## In2Ga5P2As5 (P1)
DFT-HSE06 results
calculated width of the largest electronic gap close to EF: 1.302 eV
calculated ε(lowest unoccupied) − ε(highest occupied): 1.302 eV

## CdI2-type HfSe2, selenium-site iodine (ISe), 1 in 18
rVV10 results
calculated width of the largest electronic gap close to EF: 0.586 eV
calculated ε(lowest unoccupied) − ε(highest occupied): 0.000 eV
experimental value: HfSe2 (P-3m1): band gap = 1.13 eV (n-type)

## HgZn4S4Se (R3m), Cd substituting for Hg, 1 in 4
DFT (LDA) results
calculated width of the largest electronic gap close to EF: 0.767 eV
calculated ε(lowest unoccupied) − ε(highest occupied): 0.767 eV

## SrCa5S6 (C2/m)
DD-r2SCANH results
calculated width of the largest electronic gap close to EF: 4.289 eV
calculated ε(lowest unoccupied) − ε(highest occupied): 4.289 eV

## LiNbO3-type ZnGeO3 (R3c), Ta substituting for Ge, 1 in 8
DFT-PBEsol results
calculated width of the largest electronic gap close to EF: 1.706 eV
calculated ε(lowest unoccupied) − ε(highest occupied): 0.000 eV

## Rb2CrF5 (P4/mmm), neutral chromium monovacancy (VCr), 32-atom cell
DD-r2SCANH results
remark: doubtful
calculated width of the largest electronic gap close to EF: 3.448 eV

## HfZrPtSe6 (P3m1)
DFT-HSE06 results
calculated width of the largest electronic gap close to EF: 0.507 eV
calculated ε(lowest unoccupied) − ε(highest occupied): 0.507 eV

## SnGeSi2O8 (P2), tin-site vanadium, 1 in 4
r2SCAN+rVV10 results
remark: doubtful
calculated width of the largest electronic gap close to EF: 1.178 eV

## Zn3Sn2O7 (Cmc21), zinc-site magnesium (MgZn) (site 2 of 2), 1 in 12
DFT-PBEsol results
calculated width of the largest electronic gap close to EF: 1.107 eV
calculated ε(lowest unoccupied) − ε(highest occupied): 1.107 eV

## Pb4Cd3S5Te2 (P1), neutral lead monovacancy (VPb) (site 1 of 4), 28-atom cell
DFT-HSE06 results
calculated width of the largest electronic gap close to EF: 1.234 eV
calculated ε(lowest unoccupied) − ε(highest occupied): 0.000 eV

## K2NiF4-type Ca2SiO4 (I4/mmm), calcium-site strontium (SrCa), 1 in 10
B3PW91 results
calculated width of the largest electronic gap close to EF: 6.385 eV
calculated ε(lowest unoccupied) − ε(highest occupied): 6.385 eV

## CsRb2Ag3As2 (R-3m), neutral arsenic monovacancy (VAs), 32-atom cell
r2SCAN0 results
remark: doubtful
calculated width of the largest electronic gap close to EF: 1.308 eV
total magnetization of the cell: 1 μB

## Mg3ZnO4 (P-43m)
RS-DDH results
calculated width of the largest electronic gap close to EF: 5.537 eV
calculated ε(lowest unoccupied) − ε(highest occupied): 5.537 eV

## MgCu2SiS4 (Pmn21), B substituting for Cu, 1 in 8
DFT-HSE06 results
calculated width of the largest electronic gap close to EF: 2.525 eV
calculated ε(lowest unoccupied) − ε(highest occupied): 2.525 eV
experimental value: undoped MgCu2SiS4 (Pmn21): band gap = 3.2 eV (powder, UV/Vis/NIR diffuse reflectance)

## trigonal GeSb4Te7, germanium-site thallium (TlGe), 1 in 4
DFT-HSE06 results
calculated width of the largest electronic gap close to EF: 0.405 eV
calculated ε(lowest unoccupied) − ε(highest occupied): 0.000 eV
experimental value: GeSb4Te7 (amorphous): optical gap = 0.5 eV (film, optical transmission)

## MgCd2ZnS4 (R3m), neutral S vacancy (next to 3 Mg and 1 Zn), 32-atom cell
DFT-PBEsol results
calculated width of the largest electronic gap close to EF: 1.251 eV
calculated ε(lowest unoccupied) − ε(highest occupied): 1.251 eV